Compound	Space group	Theory	Volume per atom [A^3/atom]	expt.
Ga2In3P2As3	R3m	r2SCAN	25.1	-
alpha-germanium	-	r2SCAN	22.8	volume 22.64 Å³/atom (298 K, diffraction)